{"compound": "Ni2Au2Co", "space_group": "I4mm, #107", "method": "r2SCAN meta-GGA", "cell volume per atom [Å³ per atom]": 13}
{"compound": "WMoBC2", "space_group": "Imm2, #44", "system": "periodic 1/1 multilayer", "method": "optPBE-vdW", "cell volume per atom [Å³ per atom]": 10}
{"compound": "AgBaSb", "space_group": "P6_3/mmc, #194", "method": "PET-MAD-S 1.6 (machine-learned potential)", "cell volume per atom [Å³ per atom]": 32, "measured": "volume = 30.99 Å³/atom (diffraction)"}
{"compound": "Cu2Zr8AsP", "space_group": "P422, #89", "system": "periodic 1/1 multilayer", "method": "DFT (PBEsol)", "cell volume per atom [Å³ per atom]": 19}
{"compound": "Pd4TeS", "space_group": "P-6m2, #187", "system": "periodic 1/1 multilayer", "method": "HSE06 hybrid DFT", "cell volume per atom [Å³ per atom]": 18}
{"compound": "AlAg2Ba", "space_group": "Cmcm, #63", "method": "DFT (PBEsol)", "cell volume per atom [Å³ per atom]": 25}
{"compound": "Ni3Co3Ru2Ta2Ti2", "space_group": "R3m, #160", "system": "periodic 1/1 multilayer", "method": "HSE06 hybrid DFT", "cell volume per atom [Å³ per atom]": 13}
{"compound": "zinc-blende ZnS", "method": "r2SCAN meta-GGA", "cell volume per atom [Å³ per atom]": 20, "measured": "volume = 19.78 Å³/atom (diffraction)"}
{"compound": "Ir4NiCoSi4", "space_group": "P-3m1, #164", "system": "periodic 2/2 multilayer", "method": "OFR2", "cell volume per atom [Å³ per atom]": 13}
{"compound": "Al2InNP2", "space_group": "P3m1, #156", "method": "DFT (PBEsol)", "cell volume per atom [Å³ per atom]": 19}
{"compound": "W6CrV", "space_group": "Pmmn, #59", "system": "periodic 2/2 multilayer", "method": "SevenNet-0 (machine-learned potential)", "cell volume per atom [Å³ per atom]": 15}
{"compound": "A15 Mo3Ge", "space_group": "Pm-3n, #223", "method": "r²SCAN+rVV10", "cell volume per atom [Å³ per atom]": 15}